Simulation summary

Compound & Space group & Case & Method & Remark & Result & observed \\
\hline
cubic lanthanum aluminate & - & - & HSE06@PBE & - & calculated bandgap 5.16 eV & LaAlO3 (rhombohedral perovskite, R-3c): band gap 5.5 eV (single crystal, 300 K, VUV optical absorption) \\
tetragonal TiSiP & No. 129 & [110] axis strained by +1.5%, remaining dimensions unchanged & OFR2 & - & electronic density of states near the Fermi level (within about 0.2 eV) 0.362 states/eV per atom & - \\
Cd7BeS7Se & R3m & - & SevenNet-l3i5 (machine-learned potential) & - & elastic modulus C44 12.75 GPa; Poisson's ratio (Voigt–Reuss–Hill average) 0.376; longitudinal sound velocity v_l (polycrystalline) 3.991 km s⁻¹; speed of sound (shear waves, polycrystal) 1.780 km s⁻¹; Θ_D (elastic) 204.1 K & - \\
C2H6N4Se2 & P21/c & - & rev-vdW-DF2 & - & calculated lowest direct bandgap 1.129 eV & - \\
tetragonal ditantalum boride (Ta₂B) & No. 140 & biaxial ε_∥ = +1.5%, (001) plane & DFT-r2SCAN & - & lattice parameter a 5.877 Å; lattice parameter c 4.822 Å; density 14.86 g/cm3; mean NN distance 2.471 Å; min. B–1NN distance 2.411 Å; distance from B to its farthest first-shell neighbor 2.500 Å & unstrained Ta2B (CuAl2 type, I4/mcm): a = 5.778, c = 4.864 Å (X-ray diffraction); unstrained Ta2B (I4/mcm): density 15.24 g/cm³ (X-ray density) \\
tetragonal AlGaNi₂Mn₂Ti₂ & No. 115 & - & PET-OMat-S (machine-learned potential) & - & formation energy per atom -0.40 eV atom⁻¹ & - \\
orthorhombic PdAg₂Ba & No. 63 & - & DFT (LDA) & doubtful: it includes the strain energy of another functional's geometry & formation energy per atom -0.25 eV atom⁻¹ & - \\
hexagonal VTaSi & No. 189 & - & DFT (LDA) & - & calculated bandgap 0.00 eV & - \\
tetragonal Al₄Co₅Fe & No. 123 & under an applied pressure of 20 GPa & DFT-PBEsol & - & volume change -8.174 % & - \\
pyrochlore calcium pyrotantalate & - & uniaxial [110] strain of +0.5% & PET-OMAD-S (machine-learned potential) & - & average volume per atom 12.9 Å³ per atom & unstrained Ca2Ta2O7 (Fd-3m): volume 12.67 Å³/atom (diffraction) \\
trirutile-type lithium hexafluorotitanate & - & under an applied pressure of 3 GPa & PET-OMat-S (machine-learned potential) & - & average volume per atom 10.5 Å³ per atom & Li2TiF6 (P42/mnm) at ambient pressure: volume 10.64 Å³/atom (diffraction) \\
La4Au3Ag & Pmm2 & - & HSEsol+SOC & - & average volume per atom 27.1 Å³ per atom & - \\
hexagonal strontium oxide (SrO) & No. 194 & biaxial ε_∥ = -2%, (112̄0) plane & DFT-HSE06 & - & ε_zz (z normal to the (112̄0) plane) 1.355 % & - \\
monoclinic FePtP₂ & No. 11 & - & DFT-PBEsol & - & average volume per atom 12.9 Å³ per atom & - \\
rhombohedral Ir₂Co₇Y₃ & No. 166 & - & SevenNet-0 (machine-learned potential) & without LO-TO splitting & highest Γ-point phonon frequency 234 cm⁻¹ & - \\
tetragonal Al₅Ti₄Rh & No. 123 & - & DFT-r2SCAN & - & formation energy per atom -0.58 eV atom⁻¹ & - \\
hexagonal WO3 & P6/mmm & +2.25% shear strain between [1-100] and [0001] & GLLB-SC & - & calculated lowest direct bandgap 2.859 eV & unstrained WO3 (P21/c): smallest direct gap 3.5 eV (direct optical gap, photoelectrochemical) \\
trigonal zirconium ditelluride (ZrTe₂) & No. 164 & - & DFT-PBEsol & - & electronic density of states near the Fermi level (within about 0.2 eV) 0.352 states/eV per atom; average band velocity magnitude at E_F 5.370 10⁵ m/s & - \\
orthorhombic AlGaNi₂CoFeHf₂ & No. 25 & - & DFT-r2SCAN & - & formation energy per atom -0.50 eV atom⁻¹ & - \\
cubic perovskite barium ruthenate & No. 221 & - & vdW-DF-C09 & doubtful & average volume per atom 12.7 Å³ per atom & BaRuO3 (R-3m): volume 13.78 Å³/atom (diffraction) \\
orthorhombic HgBa₂S₃ & No. 62 & - & evGW0@r2SCAN & - & calculated bandgap 2.62 eV & - \\
trigonal GaFeVC & No. 164 & - & DFT-r2SCAN & - & formation energy per atom -0.26 eV atom⁻¹ & - \\
monoclinic C₄H₈Cl₂N₈Zn & No. 14 & under an applied pressure of 1.5 GPa & r2SCAN+rVV10 & - & calculated bandgap 4.86 eV & - \\
monoclinic zinc molybdate (ZnMoO₄) & No. 13 & - & DFT-PBEsol & doubtful: two programs disagree under PBEsol & absorption index k at 193 nm 1.020 & - \\
Cd4Mg3S2Se5 & R3m & -1.2% biaxial strain in the (11-20) plane & DFT-r2SCAN & - & elastic strain energy 2.950 meV atom⁻¹; average in-plane stress (tensile positive) -1.784 GPa & - \\
orthorhombic Al₂Fe₃Mn & No. 65 & under an applied pressure of 2 GPa & PET-OMat-S (machine-learned potential) & - & average volume per atom 11.4 Å³ per atom & - \\
monoclinic C₂H₄Sb₄ & No. 9 & - & HSE06+D3 & doubtful: the result may have an error that comes from the set-up or the analysis & mean first-shell distance ⟨R⟩ for the Sb site 2.443 Å & - \\
orthorhombic GaInTe₂ & No. 23 & under an applied pressure of 1 GPa & DFT-r2SCAN & - & average volume per atom 29.9 Å³ per atom & - \\
monoclinic In₆Sn₆P₂N & No. 12 & with the lattice vectors of Ti₆In₆P₂N & DFT-PBEsol & - & electronic density of states near the Fermi level (within about 0.4 eV) 0.342 states/eV per atom & - \\
C2H6Zn & P21/c & - & rVV10 & - & average volume per atom 9.6 Å³ per atom & volume 10.61 Å³/atom (150 K, diffraction) \\
MgAlInPbO6 & R3 & - & DFT-HSE06 & - & formation energy per atom -1.97 eV atom⁻¹ & - \\
trigonal GeGaSbSe & No. 156 & - & rev-vdW-DF2 & - & incompressibility 30 GPa & - \\